Computed values

With PET-MAD-S 1.6 (machine-learned potential), we obtain for IrSiTe in P21/c a cell volume per atom of 19 Å³/atom. With r2SCAN meta-GGA, we obtain for HgNa₂Se₂ in I4/mmm a cell volume per atom of 29 Å³/atom. With vdW-DF-cx, we obtain for Ta2Nb in I4/mmm a cell volume per atom of 18 Å³/atom. With DFT-LDA, we obtain for MoReS₃Te in P3m1 (pressure: 6 GPa) a cell volume per atom of 17 Å³/atom. With DFT (PBEsol), we obtain for normal spinel magnesium aluminium oxide (biaxial ε∥ = -2.4%, (111) plane) a cell volume per atom of 9 Å³/atom. In experiments on unstrained MgAl2O4 (Fd-3m), the volume is 9.42 Å³/atom (diffraction). With SevenNet-l3i5 (machine-learned potential), we obtain for Cu₂InO₂ScTe₂ in P4mm a cell volume per atom of 19 Å³/atom. With HISS, we obtain for Rb2NbSeBr3F2 in Fmm2 a cell volume per atom of 31 Å³/atom. Calculations on C₄Si₃Ti in P3m1 ([11̄00] axis strained uniaxially by +0.8%) with GFN1-xTB (tight binding) yield a cell volume per atom of 11 Å³/atom. With HSE06 hybrid DFT, we obtain for Au₂LaMgZn₂ in P3̄m1 a cell volume per atom of 21 Å³/atom. Calculations on CaCuO₂ in P4/mmm with DFT (PBEsol) yield a cell volume per atom of 11 Å³/atom. Calculations on Tl2PBi in I-42d with r2SCAN+SOC yield a cell volume per atom of 34 Å³/atom. Calculations on Ag₃Al₄Cu in P4/mmm with r2SCAN meta-GGA yield a cell volume per atom of 16 Å³/atom. Calculations on ordered Hg₀.₂₅Cd₀.₇₅S₀.₅Se₀.₅ in R3m with DFT (PBEsol) yield a cell volume per atom of 21 Å³/atom. With r2SCAN+D4, we obtain for Al3BN4 in P-43m (at 6 GPa) a cell volume per atom of 9 Å³/atom. With DFT (PBEsol), we obtain for CuH₆IrK₂ in P3̄m1 a cell volume per atom of 14 Å³/atom. With HISS+SOC, we obtain for O₃SrTa in P4/mbm a cell volume per atom of 13 Å³/atom. Calculations on BaNiO₆Ru in P312 with MACE-MPA-0 (machine-learned potential) yield a cell volume per atom of 15 Å³/atom. With MACE-MPA-0 (machine-learned potential), we obtain for SrRhP in P-6m2 a cell volume per atom of 22 Å³/atom. With PET-MAD-S 1.6 (machine-learned potential), we obtain for S₂Sc₂Se in Immm a cell volume per atom of 23 Å³/atom. Calculations on CNNbW in I4₁md with HSE06 hybrid DFT yield a cell volume per atom of 11 Å³/atom. With r2SCAN meta-GGA, we obtain for AlC₂Nb₃ in P6₃/mmc a cell volume per atom of 13 Å³/atom. Calculations on O₆Si₂Zr in C2/m with r2SCAN meta-GGA yield a cell volume per atom of 10 Å³/atom. Calculations on ordered CaCu₂Se₀.₅S₁.₅ in Cm with DFT (PBEsol) yield a cell volume per atom of 17 Å³/atom. Calculations on GeLuTi in P4/nmm with HISS yield a cell volume per atom of 20 Å³/atom. With r2SCAN+D3(BJ)-ATM, we obtain for barium metastannate (BaSnO₃) in R3̄ a cell volume per atom of 16 Å³/atom. Measurements on BaSnO3 (Pm-3m) find a volume of 13.87 Å³/atom (diffraction). With HSE06 hybrid DFT, we obtain for Ru2AuAl3 in Cmmm a cell volume per atom of 14 Å³/atom. With rev-vdW-DF2, we obtain for CsLiSnBr6 in P312 a cell volume per atom of 38 Å³/atom. Calculations on C₃TaTiW in P3m1 with HSE06 hybrid DFT yield a cell volume per atom of 10 Å³/atom. Calculations on ordered Sn₀.₂₅Si₀.₂₅Ge₀.₅ in P3m1 (biaxial ε∥ = +1%, (0001) plane) with DFT (PBEsol) yield a cell volume per atom of 25 Å³/atom. With HSE06+D3(BJ), we obtain for IrOI2 in Immm a cell volume per atom of 23 Å³/atom. With r2SCAN+rVV10, we obtain for AcNaPb₂Se₄ in I4/mmm a cell volume per atom of 29 Å³/atom. Calculations on ordered Hf₀.₅Ti₀.₅Rh₃ in P4/mmm with r2SCAN+SOC yield a cell volume per atom of 14 Å³/atom.